Calculated properties

MnFeO3 (space group P21/m), pressurized to 12 GPa
functional: HSE06
maximum atom-resolved spin moment: 3.699 μB

In2Pu (space group Fd-3m)
functional: r2SCAN
maximum atom-resolved spin moment: 5.541 μB
ν (Hill average): 0.267
longitudinal wave velocity of the polycrystalline aggregate: 3.193 km s⁻¹
polycrystalline shear wave velocity: 1.801 km s⁻¹
Debye characteristic temperature from elastic data: 202.2 K

NiFeF6 (space group R-3)
functional: r2SCAN
maximum atom-resolved spin moment: 3.975 μB

C8H5NiS5 (space group P21), pressurized to 3 GPa
functional: r2SCAN+D3(BJ)
maximum atom-resolved spin moment: 0.451 μB

MnRb2F5 (space group P4/mmm), in the unit cell of Cs2MnF5
functional: rSCAN
maximum atom-resolved spin moment: 3.731 μB
measured: unstrained MnRb2F5 (P4/mmm): ordered moment = 3.3 μB (for Mn, neutron powder diffraction)

MnS6F2 (space group C2/m), -1.2% biaxial strain in the (010) plane
functional: r2SCAN+SOC
maximum atom-resolved spin moment: 4.548 μB
max. abs. orbital moment on a single atom: 0.000 μB

CoAg2I4 (space group P-42m), 120° spin-spiral state
functional: PBEsol
maximum atom-resolved spin moment: 2.287 μB
total energy relative to the calculation initialised with parallel magnetic moments: -7.935 meV per Co atom

trirutile Ta2CuO6, uniaxial [110] strain of -4.5%
functional: PBE0
maximum atom-resolved spin moment: 0.800 μB

SnPu (space group Fm-3m)
functional: LDA
remark: not the ground state
maximum atom-resolved spin moment: 4.845 μB

Ni7W (space group Fm-3m), uniaxial [111] strain of +1.6%
functional: r2SCAN
remark: doubtful
maximum atom-resolved spin moment: 0.881 μB

VHgC4N4S4 (space group I-4)
functional: r2SCAN
maximum atom-resolved spin moment: 1.508 μB

Rb2AgHoF6 (space group P4/mcc)
functional: HSE06
maximum atom-resolved spin moment: 3.927 μB

In3VO6 (space group R3), AFM stacking of FM (10-10) layers
functional: mBEEF
maximum atom-resolved spin moment: 1.889 μB

CrSeBr (space group C2/m), ↑↑↓
functional: HSE06
maximum atom-resolved spin moment: 3.197 μB
total energy with respect to the solution started from parallel spins: 75.76 meV per Cr atom

CrZrSb (space group Pnma)
functional: TM
maximum atom-resolved spin moment: 3.016 μB

YGdO4 (space group Cm)
functional: TASK
maximum atom-resolved spin moment: 6.744 μB

RaMnSeO6 (space group P312), at 6 GPa
functional: SCAN
maximum atom-resolved spin moment: 2.647 μB

IrNiCsCl6 (space group P312)
functional: LDA
maximum atom-resolved spin moment: 1.385 μB

Sc2RuBi3O9 (space group P-3m1), in the unit cell of Bi3RuFe2O9
functional: HSE06
maximum atom-resolved spin moment: 1.103 μB

AgCrP2S6 (space group P2/c), +1.2% uniaxial strain along [001]
functional: rev-vdW-DF2
remark: not the ground state
maximum atom-resolved spin moment: 2.815 μB
energy relative to the unstrained structure: 0.756 meV/atom
uniaxial stress (+ tensile, − compressive): 1.085 GPa

spinel Ni2GeO4, pressurized to 5 GPa
functional: PBEsol
maximum atom-resolved spin moment: 1.535 μB
median of the energy distribution of optical transitions: 4.439 eV
measured: Ni2GeO4 (spinel, Fd-3m) at ambient pressure: ordered moment = 2.2 μB (for Ni, neutron diffraction)

Cr2NbSe5S (space group Cm), uniaxial [010] strain of -0.5%
functional: HSE06
remark: doubtful: the run may have ended in a false, metastable or unconverged electronic or spin state
maximum atom-resolved spin moment: 3.023 μB

CsCrTe2 (space group R3m), at 1 GPa
functional: PBEsol
maximum atom-resolved spin moment: 3.053 μB
magnetocrystalline anisotropy per atom (positive favours an easy axis over an easy plane): 0.071 meV/atom
uniaxial magnetocrystalline anisotropy constant Ku (positive for easy axis): 0.373 MJ/m³
atomic orbital magnetic moment (most magnetic element): 0.038 μB

O (space group P41212), pressurized to 6 GPa
functional: rVV10+SOC
maximum atom-resolved spin moment: 0.795 μB
max. abs. orbital moment on a single atom: 0.001 μB

C10H24N2NiO6 (space group C2), pressurized to 4 GPa
functional: TASK
maximum atom-resolved spin moment: 1.677 μB

KGdTe2 (space group R-3m)
functional: r2SCAN
maximum atom-resolved spin moment: 6.783 μB

MnPt (space group P4/mmm), biaxially strained by +3% in the (100) plane
functional: HSE06
maximum atom-resolved spin moment: 4.329 μB
measured: unstrained MnPt (P4/mmm): ordered moment = 4.3 μB (for Mn, neutron diffraction)

Pd5Mn (space group Amm2), uniaxial [100] strain of -0.75%
functional: HSE06
remark: doubtful: the result may have an error that comes from the set-up or the analysis
maximum atom-resolved spin moment: 4.476 μB

CoCu3 (space group P4/nmm)
functional: HISS
remark: doubtful
maximum atom-resolved spin moment: 1.845 μB

rutile VO2 (space group P42/mnm), spins up-up-down-down
functional: PBEsol
maximum atom-resolved spin moment: 0.693 μB
energy relative to the ferromagnetically initialized solution: 46.09 meV per V atom
density of states N(E) averaged over approximately EF ± 0.4 eV: 0.725 states/eV per atom

ZrCuF6 (space group P2/c)
functional: TASK
maximum atom-resolved spin moment: 0.829 μB

MnCsBr3 (space group P63/mmc)
functional: HISS
remark: not the ground state
maximum atom-resolved spin moment: 4.656 μB
measured: ordered moment = 3.3 μB (for Mn, extrapolated to 0 K, by neutron scattering)